Calculated properties

Within HSE06, Cu3Ga3Te4Se2 in C2, No. 5 is found to have a calculated min. direct gap of 1.25 eV and a bandgap calculated with spin–orbit coupling (SOC) of 1.06 eV.

Within HSE06, Ag2CdSiS4 in Pc, No. 7 is found to have a calculated min. direct gap of 2.67 eV. Measurements on Ag2CdSiS4 (Pmn21) find a band gap of 2.56 eV (powder, diffuse reflectance).

ZnGa4P4S in R3m, No. 160 was studied in HSE06, where its calculated min. direct gap equals 2.38 eV and its bandgap calculated with spin–orbit coupling (SOC) equals 2.22 eV.

ordered GeSe0.25S0.75 in P-1, No. 2 was studied in HSE06, where its calculated min. direct gap equals 1.63 eV.

Rb2Ge2O5 in C2/c was studied in HSE06, where its calculated min. direct gap equals 4.74 eV, its theoretical density equals 3.74 g/cm^3 and its decomposition energy (negative if stable) equals 14 meV per atom.

Within HSE06, NdBiO2Br2 in P4mm, No. 99 (remark: 4f levels left out) is found to have a calculated min. direct gap of 3.55 eV.

Within HSE06, half-Heusler TaRhSn is found to have a calculated min. direct gap of 2.09 eV and a bandgap calculated with spin–orbit coupling (SOC) of 1.46 eV.

Within HSE06, Mg2CdTeSe2 in P3m1 is found to have a calculated min. direct gap of 1.79 eV and a bandgap calculated with spin–orbit coupling (SOC) of 1.49 eV.

CdIn4As4Se in R3m, No. 160 was studied in HSE06, where its calculated min. direct gap equals 0.44 eV and its bandgap calculated with spin–orbit coupling (SOC) equals 0.31 eV.

Within HSE06, HfV2O6 in Pbcn is found to have a calculated min. direct gap of 2.20 eV, a theoretical density of 6.84 g/cm^3 and a decomposition energy (negative if stable) of 30 meV per atom.

Within HSE06, Sr3MoO6 in R-3, No. 148 is found to have a calculated min. direct gap of 4.01 eV, a bandgap calculated with spin–orbit coupling (SOC) of 4.01 eV, a theoretical density of 4.77 g/cm^3 and a decomposition energy (negative if stable) of 7 meV per atom.

Bi4HfSi5O18 in Pm (no spin) was studied in r²SCANh, where its calculated min. direct gap equals 5.03 eV and its theoretical density equals 6.08 g/cm^3.

Within HSE06, Pb4Bi2Te7 in R-3m, No. 166 is found to have a calculated min. direct gap of 0.98 eV.

Within HSE06, BaZn2O3 in Immm, No. 71 is found to have a calculated min. direct gap of 3.69 eV and a bandgap calculated with spin–orbit coupling (SOC) of 3.13 eV.

KGaSb4 in Pnma, No. 62 was studied in HSE06, where its calculated min. direct gap equals 0.76 eV and its bandgap calculated with spin–orbit coupling (SOC) equals 0.67 eV.

Within HSE06, Ag2InGaTe2Se2 in C2 is found to have a calculated min. direct gap of 1.15 eV and a bandgap calculated with spin–orbit coupling (SOC) of 0.96 eV.